| Compound | Space group | Theory | Bulk modulus [GPa] | measured |
|---|---|---|---|---|
| Co5Pd | P-3m1, no. 164 | MEAM (force field) | 214 | - |
| Be3ZnCd2Se3Te3 | P31m | MACE-MPA-0 (machine-learned potential) | 55 | - |
| Fe5Ir | Cmmm, no. 65 | DFT-PBEsol | 207 | - |
| Zr5MnSb2 | I4/mcm, no. 140 | SevenNet-0 (machine-learned potential) | 100 | - |
| ScHfZrTi5 | Amm2, no. 38 | MACE-MPA-0 (machine-learned potential) | 105 | - |
| Sc2BiSe | C2/m | DFT-PBEsol | 76 | - |
| La4CoBi2 | I4/mmm | SevenNet-l3i5 (machine-learned potential) | 51 | - |
| Ba2Ag2S2Se | C2/m, no. 12 | DFT-PBEsol | 45 | - |
| TaCl3Br | C2/m, no. 12 | rev-vdW-DF2 | 19 | - |
| CaAuZn2 | Cmcm, no. 63 | DFT-PBEsol | 73 | - |
| MnIrCoGe | F-43m, no. 216 | PET-OMat-S (machine-learned potential) | 186 | - |
| K4LiAg3Se4 | I-42m | DFT-PBEsol | 30 | - |
| KAuCl2 | P6_3/mmc, no. 194 | DFT-PBEsol | 11 | - |
| L12 Fe3Al | - | SevenNet-l3i5 (machine-learned potential) | 189 | Fe3Al (Fm-3m): bulk modulus 147 GPa (sound velocities) |
| CoSi | R-3m | PET-OMat-S (machine-learned potential) | 201 | CoSi (P213): bulk modulus 207 GPa |
| TiCo3Ni5 | Imm2, no. 44 | SevenNet-0 (machine-learned potential) | 177 | - |
| Sn3SiGe2N8 | Cm, no. 8 | DFT-PBEsol | 204 | - |
| NbV3O10 | Pm, no. 6 | rVV10 | 99 | - |
| Ba2CP2Br2 | C2/m, no. 12 | DFT-r2SCAN | 27 | - |
| Pd3Se4 | C2/m, no. 12 | DFT-r2SCAN | 80 | - |
| Hf8Ni6CuAu | Cm | PET-OMat-S (machine-learned potential) | 145 | - |
| Sc8Pt4Cu2ZnCd | P2/m, no. 10 | PET-OMAD-S (machine-learned potential) | 118 | - |
| LaGaSbBi | C222_1, no. 20 | PET-OMat-S (machine-learned potential) | 49 | - |
| Zr6SiSb2 | P-62m | PET-MAD-S 1.6 (machine-learned potential) | 105 | - |
| GaB4AsP3Sb | P1, no. 1 | PET-OMAD-S (machine-learned potential) | 127 | - |
| Hf4SbAs | Cmcm | PET-MAD-S 1.6 (machine-learned potential) | 123 | - |
| MgNi3 | P-4m2 | DFT-HSE06 | 144 | - |
| Sc3AlN4 | P-43m | DFT-r2SCAN | 160 | - |
| YLuBi2O8 | C2, no. 5 | DFT-PBEsol | 140 | - |
| Ni2CuAl | R-3m, no. 166 | DFT-PBEsol | 170 | - |
| Fe2Pt3Al | Cmmm, no. 65 | EAM (force field) | 209 | - |
| HgZn3S4 | Amm2 | WC | 83 | - |